First-principles data

formula	space group	experimental value	method	result
TiC on 2.1 nm HfO2 and 0.5 nm SiO2, cap plane with 1 Al and 2 Zr, oxygen plane with 3 vacant, contact plane with 4 vacant, second plane with 3 N and 1 O	-	-	PBE	Vth 0.611 V; log₁₀(J_gate) -5.90 A/cm²; channel charge per unit area 1.49 10¹²/cm²; gate effective work function 4.81 eV; work of separation (WoS) 9.52 J m⁻²
perovskite sodium magnesium hydride	-	volume = 11.39 Å³/atom (diffraction)	r²SCAN	average volume per atom 10.9 Å^3/atom
Ba2MgB6O12	R-3	-	r²SCAN	net spin moment 0.00 μ_B/atom
SiGe grown at 600 °C with 20% Ge and Ga doping of 10^19.5 cm⁻³	-	-	r²SCAN	base-10 logarithm of the hole concentration per cm³ 19.50; μ − μ_sat -0.115 eV